formula & symmetry & system & method & remark & result & measured \\
\hline
Sb$_2$Se$_2$Te & R3m & P at the Te position (PTe), 1-in-7 replacement & PET-MAD-S 1.6 (machine-learned potential) & doubtful: it includes the strain energy of another functional's geometry & energy of substitution 0.6 eV & - \\
Li2GeO3 & Cmc21 & (110) surface, 4.8 Å film & HSE06@PBE & - & computed band-gap energy 5.1 eV & bulk Li2GeO3 (Cmc21): optical gap 6.0 eV \\
MgZn$_2$O$_3$ (magnesium zinc oxide) & Imm2 & (010)-oriented surface, 14.7 Å thick film & r2SCAN & - & electron affinity 4.1 eV & - \\
Li$_4$ClF$_3$ & Pm$\bar{3}$m & - & AM05 & doubtful: it includes the strain energy of another functional's geometry & LiF–LiCl mixing energy (Fm$\bar{3}$m endmembers as reference) 155.9 meV/atom & - \\